DFT results

We ran the RPA on formation and cohesion (on r²SCAN's orbitals) on Fe2TiGa [Fm-3m, no. 225] (remark: from hcp Ti) and found that its ΔE_f^RPA is -0.287 eV/atom.

When Cs2LiSb [Cmcm, no. 63] is calculated with r²SCAN+rVV10, the crystallographic density D_x is 3.85 g/cm3, the formation energy with respect to competing phases is 7 meV atom⁻¹ and the cohesive energy (E_coh) is 2.13 eV/atom.

We ran DFT (r2SCAN) on a (150)-oriented surface of ZrNiZn4 [Cmcm, no. 63] (without spin polarization) and found that its surface energy is 1.5 J/m².

When NaBaAlH6 [F-43m, no. 216] is calculated with DFT (r2SCAN), the net magnetization is 0.0 μB per atom.

We ran DFT (r2SCAN) on the (110) surface of LiAl(PO4)(OH) [P-1] and found that its surface energy is 0.8 J/m².

We ran DFT (r2SCAN) on a (101)-oriented surface of Ag2BeSiTe4 [I-4, no. 82] and found that its surface energy is 0.3 J/m².

We ran DFT (r2SCAN) on CaCu2Se2 [P-3m1, no. 164] and found that its net magnetization is 0.0 μB per atom.

When Ca5O4(OH)2 [P-3m1, no. 164] (scheme: MBD-FI, parts: layers) is calculated with HSE06+MBD-FI (on r²SCAN+rVV10's structures, with its gain from restacking), the interlayer binding energy (HSE06+MBD-FI) is 52.1 meV/Å^2.

When V2GaSn2 [Cmce, no. 64] is calculated with DFT (r2SCAN), the largest atomic magnetic moment is 1.40 Bohr magnetons, the saturation magnetic polarisation J_s is 0.00 T, the spin polarization ratio at the Fermi energy (absolute value) is 0.00 % and the energy of the lowest non-ferromagnetic order relative to the ferromagnetic state is -40 meV per magnetic atom.

We ran hybrid DFT (HSE06) on RbInTe2 [I4/mcm, no. 140] and found that its theoretical direct gap E_g^dir is 2.17 eV.

We ran DFT (r2SCAN) on FeIr [Pm-3m, no. 221] and found that its net magnetization is 0.0 μB per atom.

We ran DFT (r2SCAN) on HfOsGe [P-62m, no. 189] and found that its volume is 16 Å³ per atom.

We ran r²SCAN+rVV10 on Pd2S3 [Pmmn] and found that its theoretical VBM–CBM gap is 0.2 eV.

When a (132)-oriented surface of Li3AgSe2 [Ibam, no. 72] is calculated with DFT (r2SCAN), the surface energy is 0.4 J/m².

When SrTe2 [I4/mcm] is calculated with AFQMC on cohesion (with the RPA's size correction), the E_coh (AFQMC) is 3.466 eV/atom and the correlation share of E_coh is 41 %.

When a (100)-oriented surface of Ag3Mg4F12 [Im-3, no. 204] is calculated with DFT (r2SCAN), the surface energy is 0.6 J/m².

We ran r²SCAN+rVV10 on a (0001)-oriented surface of Bi2Sn2Te5 [P-3m1, no. 164] and found that its ionization potential (IP) is 5.1 eV.

When stannite-type Cu2CdSnS4 (temperature: 300, doping: 20) is calculated with a constant relaxation time in r²SCAN with spin-orbit coupling, the n-type Seebeck coefficient S (CRTA, n = 10²⁰ cm⁻³, T = 300 K) is -27 μV K⁻¹ and the p-type Seebeck coefficient S (CRTA, p = 10²⁰ cm⁻³, T = 300 K) is 213 μV K⁻¹.

When ZnIn2SnO6 [R3, no. 146] is calculated with hybrid DFT (HSE06), the theoretical direct gap E_g^dir is 3.02 eV.

When rock-salt MgTe is calculated with r²SCAN+rVV10, the volume is 26 Å³ per atom. When MgTe (P63mc) is measured, the volume is 33.00 Å³/atom (diffraction).

When Pb2PtO4 [Pbam, no. 55] is calculated with r²SCAN+rVV10, the volume is 16 Å³ per atom. Experimentally, it has a volume of 16.30 Å³/atom (diffraction).

We ran AFQMC on cohesion (with the RPA's size correction) on MgCdZn2Se4 [I-42m] and found that its E_coh (AFQMC) is 2.969 eV/atom and its correlation share of E_coh is 36 %.

When BaAg3Al2 [Cmcm, no. 63] is calculated with DFT (r2SCAN), the volume is 22 Å³ per atom.

When a (310)-oriented surface of A15 Nb3Ge is calculated with DFT (r2SCAN), the surface energy is 2.2 J/m².

When Y2W2O7 [C2/m, no. 12] is calculated with r²SCAN+U+rVV10 (remark: the magnetic order is undecided), the net magnetization is 0.0 μB per atom.

When Ti4MnRu3 [P4/mmm, no. 123] (without spin polarization) is calculated with DFT (r2SCAN), the E_form is -0.7 eV/atom.

When a (112)-oriented surface of AgMgGaTe3 [Cm, no. 8] is calculated with DFT (r2SCAN), the surface energy is 0.3 J/m².

We ran r²SCAN with spin-orbit coupling, self-consistent on YMn2Ge2 [I4/mmm, no. 139] and found that its MCA constant K from self-consistent r2SCAN calculations is 0.60 MJ/m³ and its magnetocrystalline anisotropy energy (MAE) per magnetic atom from self-consistent r²SCAN calculations is 0.171 meV.

We ran DFT (r2SCAN) on CdMnS2 [P3m1, no. 156] and found that its net magnetization is 0.0 μB per atom.

When AgMg2GaTe4 [I-4, no. 82] is calculated with r²SCAN+rVV10, the elastic shear modulus is 15 GPa and the Young's modulus is 40 GPa.

When layered LiRhO2 is calculated with AFQMC on the volume (with the RPA's size correction and r²SCAN's curve), the bulk modulus from auxiliary-field quantum Monte Carlo is 110.9 GPa and the volume from auxiliary-field quantum Monte Carlo is 9.40 Å³ per atom.

We ran DFT (r2SCAN) on SiTe [Cmc21, no. 36] and found that its volume is 30 Å³ per atom.